{"compound": "TlAgSe", "space_group": "Pnma, no. 62", "system": "(010) biaxial strain, ε = -2.4%", "method": "HSE06", "calculated smallest direct gap [eV]": 1.156, "energy relative to the unstrained cell [meV/atom]": 4.224, "mean in-plane stress, positive in tension [GPa]": -1.161}
{"compound": "Cd2Mg2STe3", "space_group": "Cm, no. 8", "system": "external pressure of 0.5 GPa", "method": "PBEsol", "volume [Å³/atom]": 30.5}
{"compound": "tetragonal strontium hafnate", "space_group": "I4/mcm, no. 140", "system": "(110) biaxial strain, ε = -0.75%", "method": "r2SCAN", "strain normal to the (110) plane [%]": 0.402}
{"compound": "Al2In3NAs4", "space_group": "R3m, no. 160", "method": "PET-OMAD-S (machine-learned potential)", "shear modulus (Hill average) [GPa]": 28.64, "Young's modulus (Hill average) [GPa]": 75.13, "elastic constant C11 [GPa]": 107.7, "elastic constant C12 [GPa]": 47.09, "elastic constant C13 [GPa]": 38.63, "elastic constant C33 [GPa]": 135.7}
{"compound": "La2CdSi", "space_group": "Fm-3m", "method": "PBEsol", "resistivity at 300 K [μΩ cm]": 55.6}
{"compound": "Sn4HgCd3S4", "space_group": "Cm, no. 8", "method": "PET-OMat-S (machine-learned potential)", "formation energy [eV/atom]": -0.20}
{"compound": "NaLi4NBr2", "space_group": "R-3m", "method": "MACE-MPA-0 (machine-learned potential)", "lowest optical phonon at the zone centre (negative if imaginary) [cm⁻¹]": 67.08}
{"compound": "germanium-II", "method": "GFN1-xTB (tight binding)", "volume [Å³/atom]": 19.2, "expt.": "Ge (Fd-3m): volume 22.63 Å³/atom (298 K, diffraction)"}
{"compound": "K4ZnSb2", "space_group": "R-3m", "method": "r2SCAN", "formation energy [eV/atom]": -0.57}
{"compound": "SnTi2S5Se", "space_group": "P3m1, no. 156", "method": "r2SCAN+SOC", "density of states within about 0.2 eV of the Fermi level [states/eV per atom]": 0.106}
{"compound": "InAuHf", "space_group": "F-43m, no. 216", "system": "(001) biaxial strain, ε = +1%", "method": "MS2", "calculated band gap [eV]": 0.29}
{"compound": "BiBaO2I", "space_group": "Cmcm, no. 63", "method": "HSE06", "highest zone-centre vibration of the computed cell [cm⁻¹]": 542.4}